First-principles data

bismuth magnesium iodide Bi$_{2}$MgI$_{2}$ (R$\bar{3}$m, no. 166) by r²SCAN+rVV10 -> volume 37.3 Å³ per atom
Mn$_{3}$GeS$_{4}$ (Pm$\bar{3}$m, no. 221) by HSE -> computed band gap 0.33 eV
calcium magnesium antimonide CaMg$_{2}$Sb$_{2}$ (P$\bar{3}$m1, no. 164), temperature: 300, grain: 50 by r²SCAN -> lattice thermal conductivity in its best direction at 300 K by the Boltzmann equation in r2SCAN 5.56 W/(m K), mean lattice thermal conductivity with one isotope of each element at 300 K by the Boltzmann equation in r2SCAN 5.37 W/(m K), share of the heat-carrying phonons' scattering that is by four-phonon collisions at 300 K by the Boltzmann equation in r2SCAN 7 %, free path beyond which half of the heat is carried at 300 K by the Boltzmann equation in r2SCAN 43.9 nm, share of the lattice thermal conductivity in r2SCAN at 300 K that is left in grains of 50 nm 51 %
Ag3SbSe4 (Pmn21) by HSE -> computed least direct gap 0.88 eV
K2PtH6 (Fm-3m) by G0W0 with spin-orbit coupling -> computed band gap 6.46 eV
intermetallic Sr$_{4}$Cu$_{4}$Cd (P$\bar{3}$m1, no. 164) by r²SCAN, from the optical spectrum -> plasma energy of the free electrons 3.79 eV
lutetium scandium gold germanide LuScAu$_{2}$Ge$_{2}$ (P3m1, no. 156) by GGA-PBEsol -> phonon-limited resistivity at 300 K 72.2 μΩ cm
Ti4NbN5 (I4/m) by r²SCAN -> density 6.04 g/cm³, energy above competing phases 39 meV/atom, cohesive energy 6.69 eV/atom, states at Fermi level 0.35 per eV per atom
tin telluride SnTe$_{2}$ (P$\bar{3}$m1, no. 164) by GGA-PBEsol -> density 6.87 g/cm³, states at Fermi level 0.53 per eV per atom
RbI2 (P-1) by r²SCAN -> magnetic moment 0.00 μB per atom
TeO$_{2}$ (Fdd2, no. 43) by r²SCAN+rVV10 -> change of the mean refractive index with pressure 19.30 10⁻³ per GPa, largest acousto-optic figure of merit for longitudinal sound 27.6 10⁻¹⁵ s³/kg, largest Brillouin figure n⁷p²/ρv 361 10⁻⁹ m² s/kg
LuI$_{2}$Br (C2/m, no. 12) by r²SCAN+rVV10 -> volume 38.8 Å³ per atom
YThB2N2 (Amm2) by r²SCAN -> phonon-limited resistivity at 300 K along the best direction in r2SCAN 6.88 μΩ cm, ratio of the highest to the lowest resistivity by direction in r2SCAN 15.97, phonon-limited resistivity at 77 K by Ziman's formula in r2SCAN 0.65 μΩ cm, rise of the phonon-limited resistivity with temperature at 300 K 0.51 % per K, Drude lifetime of the electrons at 300 K in r2SCAN 18.2 fs, plasma energy in r2SCAN 4.86 eV
Ca2Mn4As3P (P4mm) by HSE -> computed least direct gap 0.95 eV
intermetallic YAuAl$_{3}$ (I4mm, no. 107) by r²SCAN -> phonon-limited resistivity at 300 K along the best direction in r2SCAN 15.15 μΩ cm, ratio of the highest to the lowest resistivity by direction in r2SCAN 1.81, phonon-limited resistivity at 77 K by Ziman's formula in r2SCAN 2.98 μΩ cm, rise of the phonon-limited resistivity with temperature at 300 K in r2SCAN 0.366 % per K, Drude lifetime of the electrons at 300 K in r2SCAN 15.0 fs, plasma energy in r2SCAN 4.28 eV
intermetallic BaZn$_{2}$Sn$_{2}$ (P4/nmm, no. 129) by r²SCAN -> formation energy -0.47 eV per atom
Sc$_{2}$B$_{3}$H (Cmcm, no. 63) by r²SCAN -> volume 9.8 Å³ per atom
sodium neodymium titanium oxide NaNdTi$_{2}$O$_{6}$ (Pmn2$_{1}$, no. 31) by HSE (remark: 4f levels left out) -> computed least direct gap 3.91 eV
thorium zinc silicide ThZnSi (P$\bar{6}$m2, no. 187) by GGA-PBEsol -> computed band gap 0.00 eV
intermetallic ScIr$_{2}$Al (Fm$\bar{3}$m, no. 225) by GGA-PBEsol -> magnetic moment 0.00 μB per atom
zinc aluminum telluride ZnAl$_{2}$Te$_{4}$ (I$\bar{4}$, no. 82), carriers: electrons by a calculation of masses (PBEsol's bands fitted to HSE06's, with spin-orbit coupling) -> least vertical distance from the electrons' band to the next, near its edge, in HSE06 0.19 eV, least vertical distance from the electrons' band to the next, near its edge, in HSE06, up to 5 eV 0.19 eV
Bi$_{2}$MgO$_{3}$(TeO$_{3}$) (R3, no. 146) by r²SCAN -> magnetic moment 0.00 μB per atom
sodium magnesium telluride Na$_{4}$Mg$_{3}$Te (P321, no. 150) by r²SCAN -> formation energy -0.23 eV per atom
BaCdAsH (P3m1) by r²SCAN -> computed Kane energy of the transition across the least direct gap 9.04 eV, computed height of the onset of absorption above the band gap 0.02 eV
intermetallic BaMgHg (P6$_{3}$/mmc, no. 194) by r²SCAN -> density 5.87 g/cm³, energy above competing phases 65 meV/atom, cohesive energy 1.75 eV/atom, states at Fermi level 0.97 per eV per atom
Na$_{2}$CuSbBr$_{6}$ (R3, no. 146) by r²SCAN+rVV10 -> magnetic moment 0.00 μB per atom
K2YScO4 (P2/m) by r²SCAN -> density 3.86 g/cm³, energy above competing phases 23 meV/atom, cohesive energy 5.65 eV/atom
Ca3NiPd (C2/m) by r²SCAN -> share of sunlight that a flat surface absorbs 42 %, plasmonic quality −ε1/ε2 at 633 nm 0.40, reflectance at 633 nm 56 %, transmittance of daylight through a film 10 nm thick 38 %, contrast of the reflectance between polarisations at 633 nm 8 points, mean ε2 of the transitions between bands from 800 to 2500 nm 30.6
Ti2Si (I4/mcm) by r²SCAN -> phonon-limited resistivity at 300 K along the best direction in r2SCAN 17.91 μΩ cm
alpha-PbO2-type CaCl$_{2}$ by HSE -> volume 28.3 Å³ per atom; vs experiment: CaCl2 (Pnnm): volume = 28.09 Å³/atom (diffraction)
(CF4)(ClF3) (Cm) by HSE -> computed least direct gap 4.87 eV
NaAsTe$_{2}$ (R$\bar{3}$m, no. 166) by derived from G0W0 from r²SCAN -> computed band gap by G0W0 1.22 eV